According to GFN1-xTB (tight binding), silicon carbide in Pmm2 (ε_biax = +4.5% in the (100) plane) (remark: doubtful: it relaxed to a cell whose proportions differ from the given one's by over 8%) has a calculated band-gap energy of 0.00 eV. Measurements on unstrained SiC (2H, P63mc) find a band gap of 3.2 eV. At the LDA level, Ag2Cl6Re in R-3 (ε_biax = -2.4% in the (0001) plane) shows a calculated band-gap energy of 0.26 eV. At the PBE level, Al3Co2 in R-3m shows a calculated band-gap energy of 0.00 eV. According to HSE06, C5Si4Zr in R3m (using the GeSi4C5 cell parameters) has a calculated band-gap energy of 1.22 eV. According to SCAN, Na3TlF6 in Fm-3m has a calculated band-gap energy of 4.14 eV. At the LDA level, Al6Co2RhRu3 in Cmmm shows a calculated band-gap energy of 0.00 eV. At the GW (G₀W₀@PBEsol) level, Sr2HfGeO6 in Fm-3m (at 5 GPa) shows a calculated band-gap energy of 6.72 eV. According to PBEsol, Mo2AlNi in Pmm2 (at 8 GPa) has a calculated band-gap energy of 0.00 eV. According to HSE06@PBE, In2Ga3AsN4 in P1 (+1.6% uniaxial strain along [001]) has a calculated band-gap energy of 1.11 eV. At the HSEsol level, MnMoN2 in P-6m2 (pressurized to 9 GPa) shows a calculated band-gap energy of 0.00 eV. According to PBE0, ordered Cd0.5Hg0.5Se in P-4m2 (ε_biax = -3% in the (001) plane) has a calculated band-gap energy of 0.87 eV. At the PBE level, O6SnSr2Ti in I4/m (using the Sr2HfSnO6 cell parameters) shows a calculated band-gap energy of 2.55 eV. At the HSE06+D3(BJ) level, Cs2CuInBr6 in Fm-3m shows a calculated band-gap energy of 0.39 eV. According to r2SCAN, Al2Sn in I4/mmm (using the Al2Pb cell parameters) has a calculated band-gap energy of 0.00 eV. At the PBE+D3(BJ) level, gamma-silicon nitride (ε_biax = +0.8% in the (001) plane) shows a calculated band-gap energy of 3.19 eV. Measurements on unstrained Si3N4 (Fd-3m) find a band gap of 4.85 eV (powder, soft X-ray emission and absorption). According to HSE06, AlBP2 in P-6m2 has a calculated band-gap energy of 1.47 eV.